First-principles data

orthorhombic CsNO3 (Pmmn, orthorhombic) by rev-vdW-DF2 => atomic volume 17.3 Å^3/atom; vs experimental value: CsNO3 (P31): volume = 17.70 Å³/atom (diffraction)
tetragonal BeSnSb2(112) (I-42d, tetragonal) by r2SCAN+rVV10 (remark: may be polar) => surface formation energy 0.78 J m⁻²
defect chalcopyrite ZnIn2Te4(103) by r2SCAN+rVV10 => surface formation energy 0.52 J m⁻²
tetragonal Cu2BeSiTe4 (I-4, tetragonal) by r2SCAN+rVV10 (remark: without LO-TO splitting) => highest optical phonon frequency at Γ 448 1/cm